Calculated properties

In5AlP3As3 (P3m1), +5.4% shear strain between [11-20] and [1-100]
functional: PBEsol
E$_{strained}$ − E$_{unstrained}$: 8.100 meV/atom
shearing stress: 1.843 GPa

RuNiSi$_{2}$ (Pmc2$_{1}$, #26)
functional: PBE
volume per atom: 13.0 Å³/atom

AlB3N4 (Pm)
functional: GLLB-SC
electron effective mass m*: 0.72 mₑ

ordered Mg$_{0.6}$Zn$_{0.4}$O (C2/m, #12), (001) biaxial strain, ε = -0.8%
functional: PBE
volume per atom: 9.7 Å³/atom

Ti$_{3}$CoPd$_{2}$Ge$_{3}$ (Amm2, #38)
functional: optB86b-vdW
theoretical band-gap energy: 0.00 eV

Cd$_{4}$MnTe$_{5}$ (Imm2, #44)
functional: PBE
density: 5.437 g/cm³
mean distance to the closest neighbouring atom: 2.802 Å
a-axis length: 4.635 Å
unit-cell edge length b: 23.09 Å
unit-cell edge length c: 6.522 Å
mean distance d$_{avg}$ of the 4 nearest atoms from the Mn site: 2.736 Å

Fe$_{5}$Co$_{2}$ (Fmmm, #69), (001) biaxial strain, ε = +2.4%
functional: PBE
volume per atom: 11.8 Å³/atom

Ti$_{5}$CN$_{4}$ (I4/m, #87)
functional: MACE-MPA-0 (machine-learned potential)
elastic constant C$_{44}$: 179.3 GPa
ν$_{H}$: 0.210
longitudinal sound velocity v$_{l}$ (polycrystalline): 10.03 km s⁻¹
transverse sound velocity v$_{t}$ of the polycrystalline aggregate: 6.073 km s⁻¹
elastic-constant Debye temperature T$_{D}$: 940.4 K
measured: Ti5CN4 (alloy, Fm-3m): Poisson's ratio 0.212 (298 K, sound velocity)

ordered Ga$_{2.5}$Al$_{0.5}$N$_{2}$As (P3m1, #156)
functional: PBEsol
a-axis length: 3.399 Å
unit-cell edge length c: 17.47 Å
density: 5.526 g/cm³
mean distance to the closest neighbouring atom: 2.020 Å
minimum distance from As to its nearest neighbors: 2.332 Å
longest center-to-vertex distance in the As coordination polyhedron: 2.491 Å

LiCuIn2 (F-43m)
functional: LDA
remark: doubtful: it includes the strain energy of another functional's geometry
E$_{f}$: -0.04 eV/atom

Ge2SbAlS5, sheet, +1.6% biaxial strain in its plane
functional: PBEsol
E$_{strained}$ − E$_{unstrained}$: 3.853 meV/atom
avg. in-plane σ$_{2D}$ (tension > 0): 3.107 N/m

ScAlO$_{3}$ (scandium orthoaluminate) (Cm, #8), uniaxial strain ∥ [100]: -2.4%
functional: PBEsol
remark: doubtful
m$_{h}$* (harmonic average over directions): 1.556 mₑ

YP (yttrium(III) phosphide) (Fm$\bar{3}$m, #225)
functional: PET-OMat-S (machine-learned potential)
volume per atom: 22.8 Å³/atom
measured: volume 22.57 Å³/atom (diffraction)

cubic PbTiO3 (Pm-3m)
functional: GW (G0W0@PBE)
theoretical band-gap energy: 2.84 eV

Cu$_{2}$Mg$_{2}$CO (R3m, #160)
functional: SevenNet-0 (machine-learned potential)
softest optical mode frequency at q = 0 (negative if unstable): 69.62 cm⁻¹

CaZn$_{3}$O$_{4}$ (Fmm2, #42), I$\bar{4}$-type ordering
functional: MACE-MPA-0+D3(BJ) (machine-learned potential)
ΔE vs. I$\bar{4}$2m order: 0.000 meV/atom

VTaSi$_{2}$ (Pmmm, #47)
functional: LDA
longest center-to-vertex distance in the V coordination polyhedron: 2.891 Å

ordered Ta$_{1.5}$Nb$_{0.5}$CN (P3m1, #156)
functional: PET-OMat-S (machine-learned potential)
bulk modulus K: 222 GPa

ordered Rb$_{0.6}$Na$_{0.4}$Br (I4/mmm, #139), under biaxial strain of +4.5% in the (001) plane, other dimensions fixed
functional: RPBE
electron effective mass m*: 0.43 mₑ

Sn2Ge3SiN8 (Pm), +1% biaxial strain in the (001) plane
functional: PBE
electron effective mass m*: 0.21 mₑ

InVC$_{2}$ (P6$_{3}$mc, #186)
functional: PBE
remark: doubtful: it includes the strain energy of another functional's geometry
E$_{f}$: 0.65 eV/atom

Ga$_{3}$PAs$_{2}$ (P3m1, #156)
functional: GFN1-xTB (tight binding)
bulk modulus K: 60 GPa

ZrSiGe2 (R3m)
functional: PBEsol
remark: doubtful: the gap is so narrow that the bands may be crossed or inverted
theoretical direct gap E$_{g}$,dir: 0.334 eV

Pt2ZnSn (F-43m), at 4 GPa
functional: PBEsol
remark: without LO-TO splitting
top zone-centre optical mode: 170 cm⁻¹